{"compound": "BaFCl", "space_group": "P4/nmm", "experiment": "volume 23.56 Å³/atom (diffraction)", "method": "PET-OMat-S+D3(BJ) (machine-learned potential)", "volume [Å³ per atom]": 23.6}
{"compound": "TiNbRu₄Al₂", "space_group": "R3̄m", "method": "PBE", "energy of formation [eV per atom]": -0.71}
{"compound": "rutile-type FeF₂", "experiment": "ordered moment 3.93 μB (rutile, single crystal, for Fe, high-energy nonresonant magnetic x-ray diffraction)", "method": "LDA+U", "largest spin moment on one atom [μB]": 3.592}
{"compound": "CdZnGa4O8", "space_group": "C2/m", "system": "+1% biaxial strain in the (001) plane", "method": "PBE", "mean electron mass [electron masses]": 0.18}
{"compound": "Ca₂HfZrO₆", "space_group": "P4/mmm", "method": "PBEsol", "energy of formation [eV per atom]": -3.22}
{"compound": "Cs2S3", "space_group": "Cmc21", "method": "r2SCAN", "hole mass (harmonic mean over directions) [m_e]": 3.828}
{"compound": "Pb8S6SeTe", "space_group": "R-3m", "system": "-1.5% uniaxial strain along [0001]", "method": "LDA", "theoretical band gap [eV]": 0.28}
{"compound": "ScFe₆Sn₆", "space_group": "P6/mmm", "method": "PBE", "net moment [μB per atom]": 0.96}
{"compound": "SbBP2", "space_group": "P3m1", "method": "PBE", "remark": "without LO-TO splitting", "top optical phonon [cm⁻¹]": 623}
{"compound": "ordered AlSb₀.₂₅As₀.₇₅", "space_group": "P4̄3m", "system": "-0.75% isotropic strain within the (001) plane", "method": "PBEsol", "energy relative to the unstrained cell [meV/atom]": 0.897, "mean in-plane stress, positive in tension [GPa]": -0.759}
{"compound": "CuAl₃", "space_group": "P4/mmm", "method": "r2SCAN", "remark": "doubtful", "mean Fermi velocity [10⁵ m/s]": 10.61}
{"compound": "θ-CuGa₂", "system": "+4.5% isotropic strain within the (001) plane", "experiment": "unstrained CuGa2 (P4/mmm): volume 15.59 Å³/atom (diffraction)", "method": "LDA", "volume [Å³ per atom]": 15.6}
{"compound": "NaLiPdH4", "space_group": "I-4m2", "method": "PET-OMAD-S (machine-learned potential)", "remark": "without LO-TO splitting", "top optical phonon [cm⁻¹]": 1866}
{"compound": "CuIn2O4", "space_group": "Fd-3m", "method": "PBEsol", "density [g/cm³]": 6.703, "mean distance to the nearest neighbour [Å]": 2.059, "lattice constant a [Å]": 8.912, "mean distance from the In site to its 6 nearest neighbours [Å]": 2.183}
{"compound": "ordered Zr₀.₅Ti₀.₅O₂", "space_group": "P2/c", "system": "+1% isotropic strain within the (010) plane", "experiment": "unstrained Zr0.5Ti0.5O2 (alloy, Pbcn): band gap 3.65 eV (diffuse reflectance at room temperature)", "method": "HSE06", "theoretical smallest direct gap [eV]": 4.482}
{"compound": "Ag", "space_group": "Fm3̄m", "system": "+3% [110] uniaxial strain, lateral dimensions fixed", "method": "PBEsol", "remark": "doubtful", "energy relative to the unstrained cell [meV/atom]": 5.669}